Simulation summary

When the N_{O} defect (6-fold site) in cubic Ca6PtO8 (Fm-3m) (1/32 substitution) is calculated with DD-r2SCANH (remark: doubtful), the calculated largest eigenvalue gap in the neighborhood of the Fermi level is 3.155 eV and the calculated E_gap (HOMO-LUMO) is 3.155 eV.
When monoclinic Sn2TiTe5Se (Cm) is calculated with HSE06 hybrid DFT (remark: doubtful: it includes the strain energy of another functional's geometry), the ΔH_f is -0.3 eV atom⁻¹.
We ran r2SCAN meta-GGA on a neutral Ga-on-Sn antisite in Y3NiGa3Sn2 (P31m) (27-atom cell) and found that its average nearest-neighbor outward relaxation at the defect site is -0.090 Å and its largest atomic shift in the host crystal is 0.149 Å.
When the neutral V_{Pb} defect (site 2 of 2) in rhombohedral MgPb3S4 (R-3m) (32-atom supercell, elemental reference states) is calculated with r2SCAN meta-GGA, the defect formation energy is 2.5 eV.
When Y2CuAs2 (P63/mmc) is calculated with r2SCAN meta-GGA (remark: doubtful), the density of states within about 0.2 eV of the Fermi energy is 0.336 states/eV per atom.
When orthorhombic Rb2PdF2Cl2 (Cmmm) is calculated with r2SCAN meta-GGA, the a-axis lattice constant is 8.192 Å, the cell length b is 10.63 Å and the c lattice constant is 3.957 Å.
When the (110) monoclinic Pb2Ti3O8 surface (C2/m) (5.3 Å thick film) is calculated with DFT (PBEsol), the conduction band minimum below the vacuum level is 2.9 eV.
We ran DFT (PBEsol) on Pb4STeSe2 (P4/mmm) and found that its energy relative to the composition-weighted average of Pb4STe3 and Pb4SSe3 in their P4/mmm forms is 10.24 meV per atom.
We ran HSE06 hybrid DFT on CuGaSeTe (I212121) and found that its cell volume per atom is 25 Å3/atom.
When rhombohedral MgPd6Ga8 (R-3) is calculated with SevenNet-l3i5 (machine-learned potential), the lowest zone-center optical phonon frequency (negative if imaginary) is 22.15 1/cm.
Experimentally, undoped BiTaO4 (P-1) has a band gap of 3.06 eV (powder, UV-vis diffuse reflectance). When the Ni_{Bi} defect (site 2 of 2) in triclinic BiTaO4 (with 12.5% nickel) is calculated with HSE06 hybrid DFT, the calculated largest eigenvalue gap in the neighborhood of the Fermi level is 2.372 eV, the calculated E_gap (HOMO-LUMO) is 2.372 eV, the total magnetization of the cell is 1 Bohr magnetons and the maximum spin magnetic moment on a single atom is 0.883 Bohr magnetons.
When the (110) surface of IrCo2Al (P4/mmm) (9.2 Å film) is calculated with r2SCAN+rVV10, the γ_surf is 2.2 J m⁻².
When the Hf_{Ti} defect (14-fold site) in rhombohedral Ti3Co4Zn (R-3m) (1/12 substitution) is calculated with r2SCAN+rVV10 (remark: doubtful: it includes the strain energy of another functional's geometry), the substitution energy E_sub is 0.2 eV.
We ran MACE-MPA-0 (machine-learned potential) on the (100) monoclinic Ir8Ni3 surface (C2/m) (8.1 Å thick film) and found that its γ_surf is 2.9 J m⁻².
When the Ni_{Fe} defect in cubic FeSi (Pm-3m) (1/16 substitution) is calculated with rMS-RPBEl, the spin polarization near the Fermi level is 14.51 %, the total magnetization of the cell is 2.004 Bohr magnetons and the maximum spin magnetic moment on a single atom is 0.431 Bohr magnetons.
We ran r2SCAN+rVV10 on Fe substituting for Cu in CuCr2Te4 (I41/amd) (1 in 4) and found that its maximum spin magnetic moment on a single atom is 3.452 Bohr magnetons.
We ran DFT-LDA on the (10-10) surface of MnNiSe2 (P-3m1) (12.6 Å film) and found that its magnetic moment per atom is 0.8 μB per atom.
When the neutral V_{Te} defect (next to 1 Ge, 1 Sb and 2 Sc) in triclinic ScGeSbTe4 (P1) (28-atom supercell, elemental reference states) is calculated with DFT-LDA (remark: doubtful: it includes the strain energy of another functional's geometry), the defect formation energy is 1.6 eV.
When the (100) tetragonal Ta2AlO6 surface (P4_2/mnm) (4.6 Å thick film) is calculated with r2SCAN meta-GGA, the work function φ is 3.9 eV.
When orthorhombic IrIn2O6 (Pnnm) is calculated with SOGGA, the density of states within about 0.4 eV of the Fermi energy is 0.558 states/eV per atom.
Experimentally, undoped SiC (15R, R3m) has a band gap of 3.0 eV (indirect). When W substituting for Si (site 4 of 5) in 15R-SiC (R3m) (1 in 35) is calculated with r2SCAN+D3(BJ), the calculated largest eigenvalue gap in the neighborhood of the Fermi level is 1.398 eV and the calculated E_gap (HOMO-LUMO) is 0.692 eV.
When the (010) monoclinic Y6Bi3TeSe2 surface (C2/m) (19.2 Å thick film) is calculated with DFT (PBEsol), the work function φ is 3.3 eV.
When a (010) slab of Mg2NiGa3 (~8 Å thick, indexed on the ordered crystal's axes, outermost Mg replaced by Cd) is calculated with HSE06 hybrid DFT, the calculated band gap E_g is 0.0 eV.
We ran r2SCAN meta-GGA on the Ge_{Al} defect (next to 2 Al, 6 Co and 4 Ni) in tetragonal CoNiAl (I4_1md) (with 25% germanium) and found that its density of states within about 0.4 eV of the Fermi energy is 0.630 states/eV per atom, its spin polarization near the Fermi level is -33.63 % and its maximum spin magnetic moment on a single atom is 1.762 Bohr magnetons.